Computed values

Crystal, Space group, System, Method, Remark, Result, measured
rocksalt lithium bromide, -, "Va_Br[0] defect, 54-atom supercell", GGA-PBEsol, -, calculated width of the largest electronic gap close to EF 3.248 eV; calculated gap between the highest occupied and lowest unoccupied levels 0.571 eV, undoped LiBr (Fm-3m): band gap = 7.6 eV
orthorhombic ordered Ge1.5Si1.5N4, Imm2, -, HSEsol, -, calculated width of the largest electronic gap close to EF 3.250 eV; calculated gap between the highest occupied and lowest unoccupied levels 3.250 eV, -
tetragonal ordered Ge0.5Si0.5O2, I41md, "In_Ge defect, 1 of 6 replaced", GGA-PBE, -, calculated width of the largest electronic gap close to EF 2.946 eV; calculated gap between the highest occupied and lowest unoccupied levels 0.000 eV, -
antifluorite potassium oxide, Fm-3m, -, PBE0, -, calculated width of the largest electronic gap close to EF 3.866 eV; calculated gap between the highest occupied and lowest unoccupied levels 3.866 eV, -
rhombohedral GeSb2Se4, R3m, "Br_Se defect (next to 3 Ge), 1 of 16 replaced", rev-vdW-DF2, -, calculated width of the largest electronic gap close to EF 0.227 eV; calculated gap between the highest occupied and lowest unoccupied levels 0.000 eV, -
rhombohedral ordered Cd0.5Zn0.5Se, R3m, "Va_Se[0] defect (next to 3 Cd and 1 Zn), biaxial ε∥ = +2% in (0001) ({111} in cubic indices), 28 atoms/cell", r²SCAN, -, calculated width of the largest electronic gap close to EF 1.775 eV; calculated gap between the highest occupied and lowest unoccupied levels 1.775 eV, "undoped Cd0.5Zn0.5Se (alloy, F-43m): band gap = 2.1 eV (experimental value quoted from Adachi's 2009 compilation)"
15R-silicon carbide, R3m, "Va_C[0] defect (site 1 of 5), 40-atom supercell", GGA-PBEsol, doubtful, calculated width of the largest electronic gap close to EF 0.667 eV, "undoped SiC (15R, R3m): band gap = 3.0 eV (indirect)"
stishovite (silica), -, "H_i[0] defect, 24-atom supercell", r²SCAN, -, calculated width of the largest electronic gap close to EF 6.480 eV; calculated gap between the highest occupied and lowest unoccupied levels 0.000 eV, "undoped SiO2 (P42/mnm): optical gap = 8.75 eV (single crystal, 290 K, optical absorption threshold)"
MgCaO2, R-3m, "neutral O vacancy, 28-atom cell", PBEsol0, doubtful, calculated width of the largest electronic gap close to EF 3.223 eV, -
BaI2, P-62m, -, WC, -, calculated width of the largest electronic gap close to EF 2.938 eV; calculated gap between the highest occupied and lowest unoccupied levels 2.938 eV, -
triclinic ordered Ga0.5Al0.5N, P1, -, r²SCAN, -, calculated width of the largest electronic gap close to EF 3.534 eV; calculated gap between the highest occupied and lowest unoccupied levels 3.534 eV, -
La2Si2O7, P21/m, "Bi substituting for Si (site 2 of 2), 12.5% Bi", HSE06@PBE, -, calculated width of the largest electronic gap close to EF 3.225 eV; calculated gap between the highest occupied and lowest unoccupied levels 1.867 eV; total magnetic moment per cell 1 μ_B; largest local spin magnetic moment μ_spin 0.184 μ_B, -
trigonal In2GaN3, P3m1, -, PBEsol0, -, calculated width of the largest electronic gap close to EF 1.564 eV; calculated gap between the highest occupied and lowest unoccupied levels 1.564 eV, -
monoclinic ordered Cd0.5Zn0.5S, Pm, -, PBE+D3(BJ)+U, -, calculated width of the largest electronic gap close to EF 1.452 eV; calculated gap between the highest occupied and lowest unoccupied levels 1.452 eV, -
tetragonal ordered Sc0.75Al0.25N, P4/mmm, "Va_Sc[0] defect (site 2 of 2), 32-atom supercell", GGA-PBE, -, calculated width of the largest electronic gap close to EF 0.597 eV; calculated gap between the highest occupied and lowest unoccupied levels 0.000 eV, -
MgZn4O5, Cm, "neutral O vacancy (site 1 of 5), 30-atom cell", GGA-PBEsol, -, calculated width of the largest electronic gap close to EF 2.063 eV; calculated gap between the highest occupied and lowest unoccupied levels 2.063 eV, "Mg0.2Zn0.8O (wurtzite, P63mc): band gap = 3.58 eV (film, 300 K, UV-Vis transmittance and reflectance)"